As measured, Mg0.5Zn0.5O (alloy, P63mc) has a band gap of 4.5 eV (film).
Q: What does LAK give for ordered Mg0.5Zn0.5O [P4/mmm]?
A: The calculated max. energy gap near EF is 2.616 eV and the calculated energy gap between occupied and unoccupied states is 2.616 eV.

Task: estimate the HSE06 hybrid DFT result for a substitutional Cl impurity at the S site (site 1 of 2) in ordered GaSe0.5S0.5 [R3m] (1 in 8).
Answer: calculated max. energy gap near EF 0.606 eV and calculated energy gap between occupied and unoccupied states 0.000 eV

When GaP0.5As0.5 (alloy, F-43m) is measured, the band gap is 2.05 eV.
Q: What does GGA-PBEsol give for CuAu-ordered GaP0.5As0.5 [P-4m2]?
A: The calculated max. energy gap near EF is 1.045 eV and the calculated energy gap between occupied and unoccupied states is 1.045 eV.

Q: What does HSE06@PBE give for α-Cd3TeO6?
A: The calculated max. energy gap near EF is 2.220 eV and the calculated energy gap between occupied and unoccupied states is 2.220 eV.

Q: What does HSE06 hybrid DFT give for Cl substituting for O in tetragonal BaO2 [I4/mmm] (25% Cl)?
A: The calculated max. energy gap near EF is 2.984 eV, the calculated energy gap between occupied and unoccupied states is 0.091 eV, the net μ_spin per cell is 1 μ_B and the maximum local spin moment is 0.729 μ_B.

Q: What does HSE06@PBE give for a neutral Se interstitial in Cd4Zn2S3Se3 [P3m1] (36-atom cell)?
A: The calculated max. energy gap near EF is 1.114 eV and the calculated energy gap between occupied and unoccupied states is 1.114 eV.

Q: What does rVV10 give for a neutral Bi vacancy (site 2 of 3) in BiSbTe2 [P3m1] (36-atom cell)?
A: The calculated max. energy gap near EF is 0.220 eV and the calculated energy gap between occupied and unoccupied states is 0.000 eV.

In experiments on GaAlO3 (alloy, R-3c), the band gap is 6.45 eV (film, XPS energy-loss onset).
Q: What does HSE06@PBE give for a substitutional N impurity at the O site (site 2 of 2) in GaAlO3 [R32] (16.7% N)?
A: The calculated max. energy gap near EF is 2.149 eV, the calculated energy gap between occupied and unoccupied states is 1.778 eV, the net μ_spin per cell is 1 μ_B and the maximum local spin moment is 0.273 μ_B.

Task: estimate the rev-vdW-DF2 result for W2SSe2Te [P3m1].
Answer: calculated max. energy gap near EF 0.741 eV and calculated energy gap between occupied and unoccupied states 0.741 eV

Task: estimate the GGA-PBEsol result for a substitutional In impurity at the Ni site in ilmenite NiTiO3 [R-3] (1 in 8) (remark: not the ground state).
Answer: calculated max. energy gap near EF 0.803 eV and calculated energy gap between occupied and unoccupied states 0.000 eV

Task: estimate the HSE06@PBE result for a neutral Hf antisite on the Ge site (site 1 of 2) in HfZrGe2O8 [C2] (24-atom cell).
Answer: calculated max. energy gap near EF 6.246 eV and calculated energy gap between occupied and unoccupied states 6.246 eV

Measurements on undoped BN (hexagonal layered, P63/mmc) find a band gap of 6.08 eV (two-photon excitation spectroscopy).
Q: What does GGA-PBE give for a neutral H interstitial defect in w-BN (36-atom cell)?
A: The calculated max. energy gap near EF is 3.090 eV and the calculated energy gap between occupied and unoccupied states is 1.113 eV.